DFT results

[EAM (force field)] FeAl [Pm-3m], -0.8% biaxial strain in the (001) plane (remark: without LO-TO splitting): highest optical phonon frequency at Γ = 271 1/cm
[SevenNet-l3i5 (machine-learned potential)] tetragonal Ba₂NbSnSe₆ [#123] (remark: without LO-TO splitting): highest optical phonon frequency at Γ = 228 1/cm
[DFT (PBEsol)] hexagonal BaAgBi [#194] (remark: without LO-TO splitting): highest optical phonon frequency at Γ = 130 1/cm
[PET-OMat-S (machine-learned potential)] rhombohedral In₄GaN₂As₃ [#160] (remark: without LO-TO splitting): highest optical phonon frequency at Γ = 495 1/cm
[DFT (PBE)] CsCl-type ruthenium aluminide (remark: without LO-TO splitting): highest optical phonon frequency at Γ = 311 1/cm
[DFT (PBE)] orthorhombic GaAl₂As₃ [#44] (remark: without LO-TO splitting): highest optical phonon frequency at Γ = 347 1/cm
[MACE-MPA-0 (machine-learned potential)] Ni4Bi3Sb [P-6m2] (remark: without LO-TO splitting): highest optical phonon frequency at Γ = 208 1/cm
[DFT (PBEsol)] rhombohedral K₂ClI [#166] (remark: without LO-TO splitting): highest optical phonon frequency at Γ = 145 1/cm
[DFT (PBE)] pyrite-type platinum dibismuthide (remark: without LO-TO splitting): highest optical phonon frequency at Γ = 134 1/cm
[MACE-MPA-0 (machine-learned potential)] Y2TaNbO8 [C2], +0.75% uniaxial strain along [001] (remark: without LO-TO splitting): highest optical phonon frequency at Γ = 772 1/cm
[PET-MAD-S 1.6 (machine-learned potential)] hexagonal BaLu₂Hf [#187] (remark: without LO-TO splitting): highest optical phonon frequency at Γ = 124 1/cm
[DFT (PBE)] NbMo3 [Cmmm] (remark: without LO-TO splitting): highest optical phonon frequency at Γ = 253 1/cm
[DFT (PBEsol)] MoSeTe, two-dimensional crystal, +4.8% in-plane biaxial strain (remark: without LO-TO splitting): highest optical phonon frequency at Γ = 311 1/cm
[PET-MAD-S 1.6 (machine-learned potential)] orthorhombic nickel monoboride [#63], uniaxially strained by +0.75% along [001] (remark: without LO-TO splitting): highest optical phonon frequency at Γ = 721 1/cm
[Stillinger-Weber (force field)] trigonal Hg₂Cd₂S₃Se [#156] (remark: without LO-TO splitting): highest optical phonon frequency at Γ = 370 1/cm
[DFT (PBEsol)] tetragonal Ga₂NAs [#115] (remark: without LO-TO splitting): highest optical phonon frequency at Γ = 459 1/cm
[rigid-ion Morse (force field)] trigonal CoZnO₂ [#156] (remark: not the ground state; without LO-TO splitting): highest optical phonon frequency at Γ = 634 1/cm
[DFT-LDA] wurtzite indium(III) nitride, -3% (101̄0) biaxial strain (remark: without LO-TO splitting): highest optical phonon frequency at Γ = 598 1/cm [experiment: InN (F-43m): highest zone-centre phonon = 457 cm⁻¹ (film, Raman scattering)]
[MACE-MPA-0 (machine-learned potential)] cubic SnSiO₄ [#216] (remark: without LO-TO splitting): highest optical phonon frequency at Γ = 1032 1/cm
[MACE-MPA-0+D3(BJ) (machine-learned potential)] monoclinic NiP2 [C2/c], +0.8% biaxial strain in the (100) plane (remark: without LO-TO splitting): highest optical phonon frequency at Γ = 382 1/cm
[MACE-MPA-0 (machine-learned potential)] half-Heusler MnPtSn (remark: without LO-TO splitting): highest optical phonon frequency at Γ = 155 1/cm
[DFT-LDA] hexagonal ZrMoS₄ [#187], -2.4% (0001) biaxial strain (remark: without LO-TO splitting): highest optical phonon frequency at Γ = 447 1/cm
[r2SCAN meta-GGA] IrSi [P213] (remark: without LO-TO splitting): highest optical phonon frequency at Γ = 350 1/cm
[DFT (PBEsol)] tetragonal WCu [#123], -2% (001) biaxial strain (remark: without LO-TO splitting): highest optical phonon frequency at Γ = 245 1/cm